Sr2CoGe2O7 (P-421m): theory against experiment

Lattice constant c. Calculations give 5.31 Å with PBEsol, 5.4 Å with PBE+U and 5.347 Å with HSE06. Measurements give 5.31 Å (2.5 K, powder neutron diffraction) and 5.325 Å (295 K, powder XRD).

Net moment. Calculations give 0 μB/atom with r²SCAN+U, 0 μB/atom with r2SCAN and 0 μB/atom with PBE+U. Experiment gives 0.285 μB (saturation moment per atom, in a saturating field, in the basal plane, 1.4 K, pulsed-field magnetization) and 0.275 μB (saturation moment per atom, in a saturating field, along c, 1.4 K, pulsed-field magnetization).

Néel temperature. Calculations give 5.8 K with r²SCAN+U. In the lab it is 6.5 K.

Lattice constant a. Calculations give 8.129 Å with PBEsol, 8.262 Å with PBE+U and 8.183 Å with HSE06. Measurements give 8.162 Å (2.5 K, powder neutron diffraction).

Volume. Calculations give 14.86 Å³/atom with r²SCAN+U, 15.36 Å³/atom with PBE+U and 14.81 Å³/atom with r2SCAN. In the lab it is 14.81 Å³/atom (diffraction).